| Crystal | Symmetry | Functional | Remark | Volume [Å³ per atom] | experiment |
|---|---|---|---|---|---|
| tetragonal BaRhGe3 | I4mm, tetragonal | r²SCAN+D3(BJ)-ATM | - | 21 | - |
| rhombohedral ordered Mg0.25Cd0.25Zn0.5Te | R3m, rhombohedral | r2SCAN | - | 31 | - |
| orthorhombic Zr6AlCrO2 | Amm2, orthorhombic | LDA | - | 16 | - |
| tetragonal PrCu2Sn2 | P4/nmm, tetragonal | PBEsol | - | 20 | - |
| SrCuGe | P63/mmc | r2SCAN | - | 23 | - |
| orthorhombic ordered Mo0.75W0.25Se2 | Imm2, orthorhombic | rVV10 | - | 21 | - |
| monoclinic TaNbO5 | Cm, monoclinic | AM05 | - | 17 | - |
| monoclinic Ga2Se5 | C2/m, monoclinic | r²SCAN+D4 | - | 25 | - |
| orthorhombic Ca4AuSnN2 | Amm2, orthorhombic | PBEsol | - | 20 | - |
| orthorhombic TiSbTe | Immm, orthorhombic | PBEsol | - | 22 | - |
| monoclinic Si2Ge3C3 | Cm, monoclinic | rev-vdW-DF2 | - | 14 | - |
| cubic perovskite barium tin oxide | - | vdW-DF3-opt1 | - | 14 | volume = 13.87 Å³/atom (diffraction) |
| Sc2S2BrI | Pmm2 | r²SCAN+D3(BJ) | - | 27 | - |
| D022 vanadium trialuminide | - | MACE-MPA-0 (machine-learned potential) | - | 14 | - |
| Hf3SSe2Te3 | R3 | r²SCAN+D3(BJ) | - | 27 | - |
| monoclinic ordered RbCuMnTe1.5S0.5 | C2, monoclinic | HSE06 | not the ground state | 28 | - |
| monoclinic ordered WVS2.5Te1.5 | Pm, monoclinic | SCAN+rVV10 | - | 21 | - |
| monoclinic Ba2VSe3S | P21, monoclinic | r2SCAN | - | 30 | - |
| tetragonal AcZnPO | P4/nmm, tetragonal | HSE06 | - | 19 | - |
| cubic ordered Sc0.75Al0.25N | P-43m, cubic | optB86b-vdW | - | 13 | - |
| tetragonal Lu5ScAl2N | I4mm, tetragonal | HSE06 | - | 22 | - |
| tetragonal BaFeRhAs2 | I-4m2, tetragonal | SevenNet-0 (machine-learned potential) | - | 21 | - |
| orthorhombic AgHS | Aem2, orthorhombic | r²SCAN+D3(BJ) | - | 18 | - |
| orthorhombic Pt3Au | Pmmm, orthorhombic | SevenNet-0 (machine-learned potential) | - | 16 | - |
| tetragonal aluminum nitride (AlN) | P42/mnm, tetragonal | HSE06 | - | 11 | AlN (P63mc): volume = 10.43 Å³/atom (diffraction) |
| orthorhombic ordered BaLaSb0.5As0.5 | Cmcm, orthorhombic | HSE06 | - | 36 | - |
| tetragonal Mg2Zn4GeO8 | I4/mmm, tetragonal | rigid-ion Morse (force field) | - | 10 | - |
| tetragonal Sr2RhH5 | I4mm, tetragonal | PET-OMat-S (machine-learned potential) | - | 14 | - |
| monoclinic Mg3Y3LuCo2 | Pm, monoclinic | PBEsol | - | 23 | - |
| NbWMo2 | Immm | r²SCAN+SOC | - | 16 | - |
| BaSrScBiO6 | R3 | PBEsol | - | 14 | - |
| stetindite (cerium(IV) silicate) | - | MACE-MPA-0 (machine-learned potential) | - | 13 | volume = 12.49 Å³/atom (diffraction) |